Computed values

PBE+D3(BJ) run on w-BN (space group P6_3mc), uniaxially strained by +0.5% along [0001] finished: min. optical phonon freq. at Γ (imag. as negative) = 472.6 cm-1, ε_∞ (isotropic average) = 4.615; vs observed: unstrained BN (cubic, F-43m): electronic permittivity = 4.5 (300 K)
DFT-PBEsol run on Ag1 In1 O1 (space group Cmme) finished: density ρ = 7.373 g/cm^3, average nearest-neighbor distance = 2.151 angstrom, a-axis lattice constant = 6.788 angstrom, cell length b = 8.679 angstrom, cell length c = 3.650 angstrom, average distance from the Ag site to its 2 nearest neighbors = 2.104 angstrom
DFT-PBE run on vacancy-ordered double perovskite Rb2TiCl6 (space group Fm-3m) finished: V/N = 30 Å^3/atom; vs observed: volume = 27.13 Å³/atom (diffraction)
DFT-PBEsol run on As4 B2 Ba3 (space group P2_12_12_1), +2% biaxial strain parallel to (010) finished: harmonic mean of the directional hole effective masses = 2.212 mₑ, strain energy per atom = 3.397 meV atom⁻¹, average in-plane stress (tensile positive) = 0.874 GPa
WC run on CuAu-ordered GaAlN2 finished: calculated E_g = 2.8 eV
DFT (LDA) run on Fe6 Ga6 Zr1 (space group Immm) finished: net magnetization = 0.7 μB per atom
GW (G₀W₀@PBE) run on F6 Rb1 Sb1 (space group R-3) finished: calculated E_g = 9.8 eV
PW91 run on Pb3 Si2 Sn3 (space group P3m1), uniaxially strained by -1% along [1-100] (remark: doubtful: it includes the strain energy of another functional's geometry) finished: strain energy per atom = 0.325 meV atom⁻¹
DFT-PBEsol run on Ni2 Pd1 Si8 Ti1 (space group Cmmm) finished: V/N = 15 Å^3/atom
DFT-PBEsol run on F6 Na1 P1 (space group R-3) finished: polycrystalline shear modulus in the Voigt-Reuss-Hill approximation = 9.11 GPa, E_Hill = 20.69 GPa, elastic stiffness c11 = 19.25 GPa, elastic stiffness c12 = -2.89 GPa, elastic stiffness c13 = 9.15 GPa
DFT-r2SCAN run on InGeSbTe4 (space group I-4m2), on the lattice of GaGeSbTe4 finished: electronic DOS in a window of about ±0.2 eV centered on the Fermi energy = 0.314 states/eV per atom
DFT-PBEsol run on C2 In2 Ti3 Zr3 (space group P-4m2), +2.25% biaxial strain in (001), no Poisson relaxation finished: electronic DOS in a window of about ±0.2 eV centered on the Fermi energy = 0.699 states/eV per atom, strain energy per atom = 18.14 meV atom⁻¹, average in-plane stress (tensile positive) = 7.315 GPa
DFT-PBEsol run on Ti1 W1 (space group Pm-3m), -1% biaxial strain parallel to (001) finished: min. optical phonon freq. at Γ (imag. as negative) = 247.5 cm-1
DFT-PBEsol run on bcc Mo finished: incompressibility = 280 GPa; vs observed: bulk modulus = 273 GPa (bcc, powder, 300 K, synchrotron XRD in diamond anvil cell)
DFT-PBE run on Br1 Cl5 Cs2 In1 Y1 (space group I4mm), lattice fixed to that of Cs2InBiBrCl5 finished: calculated E_g = 3.5 eV
LAK run on PbSiGe2 (space group R3m), -3% uniaxial strain along [1-100] finished: electronic DOS in a window of about ±0.2 eV centered on the Fermi energy = 0.111 states/eV per atom